- MgGe2Sn2O5 (Cm): HISS calculated lowest direct band-gap energy E_dir 2.888 eV
- C6H18Cl2N2Pd (C2/m): DFT-HSE06 calculated lowest direct band-gap energy E_dir 3.976 eV
- 1T-PtS2 (P-3m1): CAM-B3LYP calculated lowest direct band-gap energy E_dir 4.104 eV
- KAlTe2 (P4_2/m), under biaxial strain of +3% in the (001) plane, other dimensions fixed: DFT-HSE06 calculated lowest direct band-gap energy E_dir 3.193 eV, hole effective mass m_h* harmonically averaged over directions 1.040 m_e, energy relative to the unstrained structure 2.603 meV per atom, avg. in-plane stress (+ = tension) 0.264 GPa
- Rb2PbF2I4 (I4/mmm), on the lattice of Cs2PbF2I4: DFT-r2SCAN calculated lowest direct band-gap energy E_dir 0.547 eV
- C12H12CrO6 (R3): optB86b-vdW calculated lowest direct band-gap energy E_dir 3.310 eV
- ZrS2, atomically thin sheet: DFT-r2SCAN calculated lowest direct band-gap energy E_dir 2.038 eV
- Ag3LaGa2O6 (C2/m): DFT-PBEsol calculated lowest direct band-gap energy E_dir 1.047 eV
- C2H7N3O2 (P-1), (010) biaxial strain, ε = -2.4%: HSE06+D3 calculated lowest direct band-gap energy E_dir 5.156 eV, hole effective mass m_h* harmonically averaged over directions 3.229 m_e, energy relative to the unstrained structure 1.402 meV per atom, avg. in-plane stress (+ = tension) -0.871 GPa
- Y6ScGaN8 (P2/m): evGW@r2SCAN calculated lowest direct band-gap energy E_dir 0.980 eV, median optical transition energy 5.417 eV
- AlB3N4 (Amm2): TPSSh calculated lowest direct band-gap energy E_dir 6.476 eV
- Ga4AlInN6 (Cmmm), uniaxial strain ε = +1.6% along [001]: GW (G0W0@r2SCAN) calculated lowest direct band-gap energy E_dir 2.658 eV
- Bi2Se2Te (R3m), (0001) biaxial strain, ε = +2%: rev-vdW-DF2 calculated lowest direct band-gap energy E_dir 0.194 eV; vs observed: unstrained Bi2Se2Te (alloy, R-3m): band gap = 0.25 eV (ARPES at 10-80 K)
- SrMg3PbN4 (Cm), +3% uniaxial strain along [001]: DFT (LDA) calculated lowest direct band-gap energy E_dir 0.429 eV
- Sc2S3 (Fddd), under biaxial strain of +2.4% in the (001) plane, other dimensions fixed: DFT-r2SCAN calculated lowest direct band-gap energy E_dir 1.491 eV; vs observed: unstrained Sc2S3 (Fddd): band gap = 2.78 eV
- CdZn7O8 (P3m1), (11-20) biaxial strain, ε = -1%: mBJ calculated lowest direct band-gap energy E_dir 1.667 eV